DFT results

## InGaAlN₃ (indium gallium aluminum nitride) (P3m1)
GGA-PBEsol results
energy of formation: -0.6 eV/atom

## C1 Hf4 N2 (I4/mmm)
optB88-vdW results
remark: doubtful: it includes the strain energy of another functional's geometry
energy of formation: -1.4 eV/atom

## WMoN2 (P3m1)
GGA-PBEsol results
lowest optical phonon at the zone centre (negative if imaginary): 93.35 cm⁻¹

## hexagonal La₂O₂S, +1.5% biaxial strain parallel to (0001)
DFT-LDA results
hole mass (harmonic mean over directions): 1.514 m_e

## As1 C1 Hf1 Ti1 (P4/mmm)
r²SCAN results
remark: without LO-TO splitting
top optical phonon: 474 cm-1

## bcc Na
r²SCAN results
volume: 38 Å³/atom
experimental value: volume 39.49 Å³/atom (293 K, diffraction)

## TiTaGe₂ (titanium tantalum germanide) (P4/mmm)
MACE-MPA-0 (machine-learned potential) results
volume: 16 Å³/atom

## Hf₃MoAl₂N₂ (hafnium molybdenum aluminum nitride) (P3m1)
r²SCAN results
volume: 15 Å³/atom